compound & symmetry & system & measured & functional & remark & result \\
\hline
SnSTe & P3m1 & uniaxial [0001] strain of +1% & - & r2SCAN+D3(BJ) & - & density of electronic states g(E) within roughly 0.4 eV on either side of the Fermi level 0.263 states/eV per atom; strain energy per atom 0.195 meV atom⁻¹; tension-positive uniaxial stress 0.228 GPa \\
Al$_3$P$_2$As & C222 & ε$_{biax}$ = +1.6% in the (001) plane & - & DFT (PBEsol) & - & distance from aluminum to the furthest atom in its first coordination sphere 2.452 Å; (001) out-of-plane strain -1.680 % \\
CsCl-type ruthenium aluminide & - & - & volume = 13.39 Å³/atom (diffraction) & DFT (PBEsol) & - & cell volume per atom 13 Å³ per atom \\
Sc$_3$YIn$_2$Ga$_3$Sb$_9$ & P31m & - & - & DFT (PBE) & doubtful: it includes the strain energy of another functional's geometry & ΔE$_f$ -0.3 eV/atom \\
Mg$_2$HgTe$_3$ & I$\bar{4}$m2 & - & - & revPBE & - & electron effective mass 0.12 m0 \\
Ta$_5$TiC$_6$ & C2/m & ε$_{biax}$ = +1.2% in the (001) plane & - & DFT (PBE) & - & density of electronic states g(E) within roughly 0.4 eV on either side of the Fermi level 0.310 states/eV per atom \\
AgBiPI & R3m & - & - & PBE+D3(BJ) & - & frequency of the lowest Γ-point optical mode (negative values denote imaginary frequencies) 57.25 1/cm \\
Rb2Sn2O3 & R-3m & - & - & DFT (PBE) & without LO-TO splitting & highest Γ-point phonon frequency 640 1/cm \\
Ga$_4$Se$_3$S & - & freestanding sheet, both in-plane lattice constants changed by +0.5% & - & DFT (PBEsol) & - & electron effective mass 0.19 m0 \\
Ga$_2$AlN$_3$ & P3m1 & P = 3 GPa & Ga2AlN3 (alloy, P63mc): band gap = 4.09 eV (film, photoluminescence peak) & GLLB-SC & - & calculated minimum direct band gap 3.727 eV \\
Zn$_3$B$_2$VO$_8$ & Pmc2$_1$ & - & - & PBE+U & - & net magnetic moment μ 0.1 μ_B/atom \\
Ga$_2$AlBAs$_4$ & Pm & uniaxial [100] strain of +1.5% & - & DFT (PBE) & - & harmonic mean of the directional hole effective masses 0.114 m0; strain energy per atom 1.442 meV atom⁻¹; tension-positive uniaxial stress 1.513 GPa \\
TiW & Cmmm & - & - & PBE+SOC & - & density of electronic states g(E) within roughly 0.2 eV on either side of the Fermi level 1.364 states/eV per atom; mean carrier speed at the Fermi energy 3.828 10⁵ m/s \\
PtPdSe$_4$ & P2$_1$/c & - & - & DFT (PBEsol) & - & calculated band gap E$_g$ 0.0 eV \\
Pu2C3-type lanthanum sesquicarbide & - & uniaxial strain ∥ [111]: -1.5%, transverse dimensions constant & unstrained La2C3 (I-43d): band gap = 0 eV (a metal, no gap) & DFT (PBEsol) & - & calculated band gap E$_g$ 0.0 eV \\
strontium iron niobate & P4/mmm & ε$_{biax}$ = +3% in the (110) plane & - & DFT (r2SCAN) & - & cell volume per atom 13 Å³ per atom \\
RbBrF6 & R-3 & - & - & PBE0@PBE & - & calculated band gap E$_g$ 6.1 eV \\
In$_3$GaP$_2$As$_2$ & Cm & ε$_{biax}$ = +4.5% in the (001) plane & - & DFT (PBEsol) & - & cell volume per atom 27 Å³ per atom \\
TiPtSi$_2$ & Pmma & - & - & r2SCAN+rVV10 & - & density of electronic states g(E) within roughly 0.4 eV on either side of the Fermi level 0.512 states/eV per atom \\
B20 NiSi & P213 & - & NiSi (Pnma): volume = 12.15 Å³/atom (diffraction) & DFT (r2SCAN) & - & cell volume per atom 11 Å³ per atom \\
rutile SnO2 & P42/mnm & - & bulk modulus = 218 GPa (rutile, K' assumed 7) & optB88-vdW & - & bulk modulus 160 GPa \\
In$_2$Al$_3$BN$_6$ & Cm & at the lattice parameters of Ga$_2$Al$_3$BN$_6$ & - & PBE0 & - & calculated minimum direct band gap 4.268 eV \\
TiSn$_2$S$_3$Se$_3$ & P3m1 & uniaxial strain ∥ [1$\bar{1}$00]: -2.4%, transverse dimensions constant & - & PBE+D3(BJ) & doubtful: the cells may differ in a second way, such as a distortion that only some of them made, so their differences needn't come from the stated change & mean distance to the closest neighbouring atom 2.549 Å; d$_{min}$(Ti–first shell) 2.429 Å; distance from titanium to the furthest atom in its first coordination sphere 2.630 Å \\
K$_3$BiSbCl$_9$ & P3m1 & - & - & RPBE & - & calculated minimum direct band gap 2.892 eV \\
Cd$_3$SeTe$_2$ & Imm2 & ε$_{biax}$ = +1.5% in the (001) plane & - & HSE06@PBE & - & calculated minimum direct band gap 1.271 eV \\
GaYN$_2$ & P3m1 & - & - & DFT (PBE) & doubtful & mean clamped-ion dielectric constant 7.529 \\
GeSiO$_4$ & C2 & uniaxial [001] strain of +1.5% & - & DFT (r2SCAN) & - & electron effective mass 0.60 m0 \\
Zn$_2$In$_2$O$_5$ & P6$_3$/mmc & - & - & SevenNet-l3i5 (machine-learned potential) & - & ΔE$_f$ -1.4 eV/atom \\
YAl4N5 & R-3m & - & - & PET-MAD-S 1.6 (machine-learned potential) & - & Hill shear modulus 153.6 GPa; Young's modulus (Voigt–Reuss–Hill average) 374.6 GPa; elastic modulus C$_{11}$ 445.9 GPa; elastic modulus C$_{12}$ 139.0 GPa; elastic modulus C$_{13}$ 67.71 GPa; elastic modulus C$_{33}$ 560.3 GPa \\
W$_2$Se$_3$S & - & freestanding sheet & - & DFT (PBEsol) & doubtful & electron effective mass 0.45 m0 \\
Zr$_3$GeO$_8$ & Pmmm & - & - & DFT (LDA) & doubtful & electron effective mass 0.97 m0 \\
Pd2Si & Fm-3m & +1.5% biaxial strain in the (001) plane & - & DFT (PBEsol) & - & density of electronic states g(E) within roughly 0.2 eV on either side of the Fermi level 0.460 states/eV per atom; mean carrier speed at the Fermi energy 6.754 10⁵ m/s; strain energy per atom -0.870 meV atom⁻¹; mean in-plane stress σ$_∥$ (positive = tensile) 1.694 GPa \\